{"formula": "CrNiF6", "sg": "R-3", "xc": "r2SCAN", "largest spin moment on one atom [μB]": 1.824}
{"formula": "CaCuF₅", "sg": "P1̄, triclinic", "xc": "HSE06", "remark": "not the ground state; doubtful", "largest spin moment on one atom [μB]": 1.343}
{"formula": "Ga₂MnWO₈", "sg": "Cmmm, orthorhombic", "xc": "r2SCAN", "largest spin moment on one atom [μB]": 2.603}
{"formula": "Mn4SnO8", "sg": "C2/m", "xc": "optB88-vdW+U", "remark": "not the ground state", "largest spin moment on one atom [μB]": 3.896}
{"formula": "La₂CoNiO₆(112̄0) surface", "sg": "R3̄, rhombohedral", "case": "10.9 Å film", "xc": "HSE06", "largest spin moment on one atom [μB]": 1.600}
{"formula": "Sn₂NiF₆", "sg": "P3̄, trigonal", "xc": "TASK", "largest spin moment on one atom [μB]": 1.776}
{"formula": "ZnMoF6", "sg": "R-3", "case": "(11-20) surface, 10.4 Å film", "xc": "HSE06", "largest spin moment on one atom [μB]": 1.265}
{"formula": "Ba₃ScIr₂O₉", "sg": "P3̄m1, trigonal", "xc": "HSE03", "largest spin moment on one atom [μB]": 0.879}
{"formula": "LiCrBr₄", "case": "two-dimensional structure", "xc": "r2SCAN", "largest spin moment on one atom [μB]": 2.960}
{"formula": "Mg6Ti11BiO30", "sg": "P1", "xc": "LDA+U", "largest spin moment on one atom [μB]": 0.183}
{"formula": "CrTi₂ZrN₄", "sg": "P4/mmm, tetragonal", "xc": "HISS", "largest spin moment on one atom [μB]": 2.663}
{"formula": "MnFe₃(0001) surface", "sg": "P6₃/mmc, hexagonal", "case": "9.7 Å film", "xc": "TM", "largest spin moment on one atom [μB]": 3.895}
{"formula": "MnN (manganese mononitride)", "sg": "I4/mmm, tetragonal", "observed": "MnN (theta-MnN, tetragonally distorted NaCl type, I4/mmm): ordered moment = 3.3 μB (for Mn, 300 K, neutron powder diffraction)", "xc": "HSE06", "largest spin moment on one atom [μB]": 3.735}
{"formula": "Ru₂Co₂NiAl₅", "case": "thin (112̄0)-oriented layer, about 8 Å thick (on the ordered crystal's own axes), with Si for the outermost Al", "xc": "PBEsol", "remark": "doubtful", "largest spin moment on one atom [μB]": 0.167}
{"formula": "rhombohedral divanadium trioxide(112̄0) surface", "case": "7.2 Å film", "xc": "HSE06", "remark": "doubtful: the result may owe much to the strain of another method's geometry", "largest spin moment on one atom [μB]": 1.733}
{"formula": "orthorhombic barium vanadium trisulfide", "xc": "r2SCAN", "remark": "doubtful: this method may have relaxed the cell to another structure than the given one", "largest spin moment on one atom [μB]": 0.969}
{"formula": "ThNpO₂Se₂", "sg": "Imma, orthorhombic", "xc": "r2SCAN+SOC", "largest spin moment on one atom [μB]": 2.998, "largest orbital moment on one atom, in size [μB]": 1.313}
{"formula": "trirutile nickel tantalate(001) surface", "case": "18.0 Å film", "xc": "PBEsol", "largest spin moment on one atom [μB]": 1.554}
{"formula": "Pb3Mn3P2TeO14", "sg": "P321", "xc": "r2SCAN", "remark": "not the ground state", "largest spin moment on one atom [μB]": 4.208}
{"formula": "La2FeAlO6", "sg": "I4/m", "xc": "OFR2", "remark": "not the ground state", "largest spin moment on one atom [μB]": 3.976}
{"formula": "LaCrCl₂F₄", "sg": "I4/mmm, tetragonal", "xc": "optPBE-vdW", "largest spin moment on one atom [μB]": 2.799}
{"formula": "BaCuCrTe₃(010) surface", "sg": "P2₁/m, monoclinic", "case": "6.3 Å film", "xc": "r2SCAN", "largest spin moment on one atom [μB]": 3.595}
{"formula": "rock-salt uranium monoantimonide", "case": "neutral uranium-site vacancy, 32-atom cell", "xc": "optPBE-vdW", "largest spin moment on one atom [μB]": 2.394}
{"formula": "SrRuOsO₆(112̄0) surface", "sg": "P312, trigonal", "case": "7.9 Å film", "xc": "PBEsol", "remark": "doubtful", "largest spin moment on one atom [μB]": 0.563}
{"formula": "La2Ni2O5", "sg": "C2/c", "xc": "HISS", "largest spin moment on one atom [μB]": 1.736}
{"formula": "NiF₃ (nickel(III) fluoride)", "sg": "R3̄, rhombohedral", "xc": "vdW-DF", "largest spin moment on one atom [μB]": 1.303}
{"formula": "Ni2SiO4", "sg": "Fd-3m", "observed": "Ni2SiO4 (Pnma): ordered moment = 2.08 μB (for Ni, the larger of two sites' moments, at 2 K, by neutron diffraction, on a powder)", "xc": "vdW-DF-C09", "largest spin moment on one atom [μB]": 1.550}
{"formula": "KMnSbI6", "sg": "P312", "case": "neutral K interstitial, 27-atom cell", "xc": "PBEsol", "largest spin moment on one atom [μB]": 4.354}
{"formula": "Rb₂LiTiCl₆(101̄0) surface", "sg": "P3̄m1, trigonal", "case": "6.0 Å film", "xc": "SOGGA", "largest spin moment on one atom [μB]": 0.849}
{"formula": "Ba₂CrNbO₆", "sg": "Fm3̄m, cubic", "xc": "r2SCAN", "remark": "not the ground state", "largest spin moment on one atom [μB]": 2.536}
{"formula": "Ag₃MnF₇", "sg": "Cm, monoclinic", "xc": "HSE06", "largest spin moment on one atom [μB]": 2.691}
{"formula": "K₂PtBr₄ (potassium bromoplatinite)", "sg": "P4/mmm, tetragonal", "case": "selenium substitutional on bromine, 1 in 16", "xc": "HSE06", "remark": "doubtful: the result may have an error that comes from the set-up or the analysis", "largest spin moment on one atom [μB]": 0.404}